| Compound | Symmetry | Case | experimental value | Functional | Remark | Result |
|---|---|---|---|---|---|---|
| CoNi7Si2 | I4/mmm | - | - | PBEsol+DMFT | not the ground state | largest lasting moment of a d shell in the paramagnet 1.450 μB; largest instantaneous moment of a d shell 1.810 μB; mass enhancement of the quasiparticles 3.020 |
| uranium antimonide (USb) | P6₃/mmc | starting prototype: wurtzite | USb (Fm-3m): volume = 29.85 Å³/atom (diffraction) | MS0 | - | volume 37 Å³/atom |
| RePbF₆ | R-3m | - | - | DFT (r2SCAN) | - | calculated band gap 2.3 eV |
| RuRbO₂ | C2/c | under 1.5 GPa pressure | - | DFT (PBEsol) | - | volume 19 Å³/atom |
| RbSrCl3 | R-3 | - | - | hybrid DFT (HSE06) | - | mean electron effective mass 0.46 m_e |
| Al₃BAs₄ | R3m | - | - | hybrid DFT (HSE06) | - | volume 21 Å³/atom |
| In₅AuLa | P4/mmm | - | - | DFT (PBEsol) | - | formation energy -0.4 eV/atom |
| C₁₆H₁₀ZnN₄S₄ | C2 | - | - | r2SCAN+D3(BJ) | - | shortest distance from H to its first shell of neighbours 1.082 Å; longest distance from H to its first shell of neighbours 1.083 Å |